{"formula": "InLiH2F2", "sg": "R3m", "case": "at 8 GPa", "xc": "PET-OMAD-S (machine-learned potential)", "volume [Å³ per atom]": 9.7}
{"formula": "1T-TiSe2", "sg": "P-3m1", "case": "at 2 GPa", "xc": "PBE+D3(BJ)", "volume [Å³ per atom]": 19.7, "observed": "TiSe2 (P-3m1) at ambient pressure: volume 21.60 Å³/atom (diffraction)"}
{"formula": "HfO2", "sg": "Pbcn", "xc": "DFT (r2SCAN)", "volume [Å³ per atom]": 12.3, "observed": "HfO2 (P21/c): volume 11.53 Å³/atom (diffraction)"}
{"formula": "wurtzite ZnSe", "sg": "P63mc", "xc": "PET-OMAD-S+D3(BJ) (machine-learned potential)", "volume [Å³ per atom]": 21.7, "observed": "volume 22.39 Å³/atom (diffraction)"}
{"formula": "Ga2AlBAs4", "sg": "Pm", "xc": "PBE+D3(BJ)", "volume [Å³ per atom]": 20.3}
{"formula": "MnSe", "sg": "P63/mmc", "case": "at 4 GPa", "xc": "revPBE", "remark": "not the ground state", "volume [Å³ per atom]": 18.7, "observed": "MnSe (P63mc) at ambient pressure: volume 24.70 Å³/atom (diffraction)"}
{"formula": "fluorite-type AuIn2", "xc": "DFT (r2SCAN)", "volume [Å³ per atom]": 23.6, "observed": "volume 22.91 Å³/atom (diffraction)"}
{"formula": "NiCu3Al4", "sg": "P4/mmm", "case": "(110) in-plane biaxial strain of -0.75%", "xc": "DFT (PBEsol)", "volume [Å³ per atom]": 12.4}
{"formula": "CoRuNi2Ge4", "sg": "Pm", "case": "[010] axis strained uniaxially by +1.2%", "xc": "SevenNet-0 (machine-learned potential)", "remark": "doubtful: it relaxed to a cell whose proportions differ from the given one's by over 8%", "volume [Å³ per atom]": 13.9}
{"formula": "LiI", "sg": "Fm-3m", "xc": "PW91", "volume [Å³ per atom]": 27.2, "observed": "volume 27.00 Å³/atom (diffraction)"}
{"formula": "TiV2N3", "sg": "I4/mmm", "xc": "DFT (PBEsol)", "volume [Å³ per atom]": 8.8}
{"formula": "TaNb2CO2", "sg": "Cm", "case": "[010] axis strained uniaxially by +1.5%", "xc": "DFT (PBE)", "volume [Å³ per atom]": 11.5}
{"formula": "Cr2VAs2I2", "sg": "C2/m", "case": "[001] axis strained uniaxially by +1.6%", "xc": "MACE-MPA-0 (machine-learned potential)", "volume [Å³ per atom]": 24.4}
{"formula": "NaLaZr2O6", "sg": "P4/mmm", "case": "at 16 GPa", "xc": "DFT (PBE)", "volume [Å³ per atom]": 13.0}
{"formula": "Ta5FeB4", "sg": "P-3m1", "xc": "DFT (PBE)", "volume [Å³ per atom]": 13.1}
{"formula": "IrCoNi2Si8", "sg": "Cm", "xc": "SevenNet-0 (machine-learned potential)", "volume [Å³ per atom]": 13.8}